Task: estimate the PBEsol+DMFT result for LaMn₂Si₂N (#65) (uniaxial strain ε = -0.5% along [100]).
Answer: largest screened d-shell local moment in the paramagnetic phase 1.975 μB and largest instantaneous d-shell magnetic moment 2.586 μB

Q: What does DFT (r2SCAN) give for half-Heusler ScAuSn (F-43m)?
A: The formation energy is -0.9 eV/atom.

Q: What does B1WC give for Cd₃CaO₄ (#65) (+1% biaxial strain parallel to (001))?
A: The calculated lowest direct bandgap is 1.346 eV.

Q: What does DFT (PBEsol) give for Zr2MoCoIr2Si3 (Amm2)?
A: The density of states N(E) averaged over approximately EF ± 0.2 eV is 0.687 states/eV per atom, the spin polarization near the Fermi level is -0.22 % and the maximum site-projected spin moment is 0.172 μB.

Task: estimate the DFT (PBEsol) result for Ga₃Al₅N₇P (#156) (shear strain of +0.75% between the [11̄00] and [0001] directions).
Answer: density of states N(E) averaged over approximately EF ± 0.4 eV 0.066 states/eV per atom, elastic strain energy 0.159 meV atom⁻¹ and shearing stress 0.571 GPa

Task: estimate the DFT (r2SCAN) result for In₂AlP₂As (#156).
Answer: atomic volume 25 A^3/atom

Task: estimate the hybrid DFT (HSE06) result for CsICl₆ (#148) (-3% biaxial strain parallel to (0001)).
Answer: photon energy at which the absorption coefficient reaches 10 μm⁻¹ 3.347 eV, reflectivity at 589 nm 13.97 %, optical constant n at 589 nm 2.193, imaginary refractive index (589 nm) 0.000, optical constant n at 193 nm 0.449 and imaginary refractive index (193 nm) 1.785

Q: What does WC give for MnBi₂O₆ (#162) (fixed MgBi₂O₆ cell)?
A: The total magnetic moment per atom is 0.3 μB per atom.

Task: estimate the r2SCAN+D3(BJ) result for C7H5F2NO (P21) (at 2 GPa).
Answer: wavenumber of the lowest-lying optical phonon at the Brillouin zone centre (negative if imaginary) 68.13 1/cm

Q: What does vdW-DF-cx give for Ta₆FeP₂ (#189) (shear strain of +2.25% between the [11̄00] and [112̄0] directions)?
A: The density of states N(E) averaged over approximately EF ± 0.2 eV is 0.690 states/eV per atom.

Q: What does PET-OMAD-S (machine-learned potential) give for ZrNbPd₂Si₄ (#6)?
A: The formation energy is -0.6 eV/atom.

Q: What does DFT (r2SCAN) give for an isolated sheet of TiCl₃ (uniaxially strained by +4% along a shortest lattice vector)?
A: The maximum site-projected spin moment is 0.893 μB, the elastic strain energy is 3.455 meV atom⁻¹ and the uniaxial stress (tension positive) is 0.868 N/m.

Q: What does DFT (PBEsol) give for BaSbO3 (C2/m) (+1.5% uniaxial strain along [001])?
A: The calculated lowest direct bandgap is 1.573 eV.
In experiments on unstrained BaSbO3 (breathing-distorted cubic perovskite, Fm-3m), the smallest direct gap is 2.54 eV (powder, 300 K, diffuse reflectance spectroscopy).

Task: estimate the r2SCAN+D3(BJ) result for HfTe₂ (#186).
Answer: density of states N(E) averaged over approximately EF ± 0.2 eV 0.188 states/eV per atom, shear modulus (VRH average) 17.27 GPa, Young's modulus (Voigt–Reuss–Hill average) 42.55 GPa, single-crystal elastic constant C11 79.44 GPa, single-crystal elastic constant C12 15.53 GPa and single-crystal elastic constant C13 8.69 GPa

Task: estimate the DFT (PBEsol) result for SrAg₂GeS₃Se (#3).
Answer: formation energy -0.7 eV/atom

Task: estimate the DFT (r2SCAN) result for BaMn₂In₂ (#139).
Answer: formation energy -0.2 eV/atom

Task: estimate the LAK result for Ba₅Sb₂OTe (#123).
Answer: formation energy -1.7 eV/atom

Q: What does SevenNet-0+D3(BJ) (machine-learned potential) give for CdSnO₃ (#167) (+2% (0001) biaxial strain, out-of-plane dimension fixed)?
A: The elastic strain energy is 13.24 meV atom⁻¹ and the average of the two in-plane principal stresses (tension taken as positive) is 8.071 GPa.

Q: What does PET-OMat-S (machine-learned potential) give for Co₈Cu (#139) (remark: without LO-TO splitting)?
A: The highest optical phonon frequency at Γ is 259 1/cm.

Q: What does mBEEF give for PbSnZn₂Te₄ (#160)?
A: The density of states N(E) averaged over approximately EF ± 0.2 eV is 0.162 states/eV per atom.

Q: What does rev-vdW-DF2 give for TiSnPtSe₆ (#156) (uniaxial strain ε = +2% along [11̄00])?
A: The density of states N(E) averaged over approximately EF ± 0.2 eV is 0.270 states/eV per atom, the elastic strain energy is 2.779 meV atom⁻¹ and the uniaxial tensile stress (negative in compression) is 1.924 GPa.

Q: What does SCAN give for HfNbSe₂Te₂ (#156)?
A: The density of states N(E) averaged over approximately EF ± 0.2 eV is 0.522 states/eV per atom.

Task: estimate the DFT (PBEsol) result for gamma-MnS (remark: not the ground state).
Answer: atomic volume 21 A^3/atom
Experiment gives MnS (F-43m) a volume of 21.95 Å³/atom (diffraction).

Task: estimate the DFT (PBEsol) result for Ti₂SiGe (#26).
Answer: density of states N(E) averaged over approximately EF ± 0.2 eV 0.287 states/eV per atom